As measured, SrCuSeF (P4/nmm) has an optical gap of 2.8 eV (at an unstated temperature, by optical transmission, on a film). When SrCuSeF (space group P4/nmm, tetragonal) is calculated with MS2, the computed band gap is 1.54 eV.
When Ta2O5 (space group C2/m) is calculated with HSE06+D3(BJ), the effective mass of electrons is 0.43 mₑ.
When MnCoP₂ (space group P4/mmm, tetragonal) (at a pressure of 6 GPa) is calculated with SCAN, the computed band gap is 0.00 eV.
We ran DFT-r2SCAN on a freestanding sheet of InTe (fixed InSe cell) and found that its avg. NN distance r_NN is 2.781 Å, its thickness between the outermost atoms is 5.842 Å and its average distance from the Te site to its 3 nearest neighbors is 2.790 Å.